formula	space group	system	theory	calculated energy gap [eV]	experiment
HgZn4S3Se2	R3m	-	HSE	1.18	-
CoW	Pmma	-	r²SCAN	0.00	-
ZnMg6O7	I4/mmm	(110) plane strained biaxially by +2.4%, remaining dimensions unchanged	GGA-PBEsol	2.51	-
Ag2CuMg3	P4/mmm	-	HSE	0.00	-
MgPb2Sn2Se5	Imm2	-	M06-SX	0.48	-
Co2PdPtNi8	C2/m	-	PBEsol+SOC	0.00	-
Sn2Pb2MgS5	Imm2	-	M06-SX	0.42	-
Ag2Pt3Zn	P4/mmm	-	DFT-LDA	0.00	-
NaCl-type scandium monoselenide	-	-	GW (G0W0@PBEsol)	0.00	-
LiC2O2	C2/m	-	HSE	3.73	-
Nb5Ti	Cmmm	under an applied pressure of 10 GPa	HSE03	0.00	-
r-boron nitride	R3m	under an applied pressure of 4 GPa	MN12-SX	5.24	BN (3-layer polytype, R3m) at ambient pressure: optical gap 5.95 eV (8 K, micro-photoluminescence)